Relaxed structures from a DFT study of β-Ga2O3 (C2/m) with I on 5.56% of the O sites (3.2×10²¹ cm⁻³); periodic array of neutral dopants, site beside 3 Ga (1 of them tetrahedral), at the undoped r2SCAN lattice

They can include metastable forms, forms that only their symmetry keeps from distorting, and reference structures, such as a clean host or a free molecule. Many lattices were held, and may come from another functional.

A doped cell (12 Ga, 1 I and 17 O atoms), relaxed in r2SCAN on the undoped crystal's lattice:
30
Lattice="-1.3886 0 5.6408 6.1282 4.5596 0.0024 -6.1282 4.5596 -0.0024" pbc="T T T"
O 2.118 3.04 0.173
O -4.134 4.566 0.408
O 1.994 6.073 0.411
Ga 0.319 3.04 0.641
Ga -2.13 7.599 1.016
Ga -2.243 1.508 1.05
Ga -2.243 4.571 1.05
O -0.37 1.496 1.339
O -0.37 4.584 1.339
O -0.266 7.599 1.364
Ga -5.479 4.579 1.719
Ga 0.649 6.06 1.722
O -2.669 3.04 2.139
O 3.72 4.581 2.202
O -2.408 6.058 2.2
I 1.55 3.04 2.981
O -4.956 4.496 3.47
O 1.172 6.143 3.473
Ga -2.202 3.04 3.863
Ga 4.056 4.577 4.01
Ga -2.072 6.062 4.008
O -1.101 1.573 4.318
O -1.101 4.506 4.318
O -1.107 7.599 4.315
Ga 0.773 7.599 4.646
Ga 0.805 4.713 4.694
Ga -5.323 5.926 4.692
O -3.442 3.04 5.297
O 2.719 4.611 5.314
O -3.41 6.029 5.312
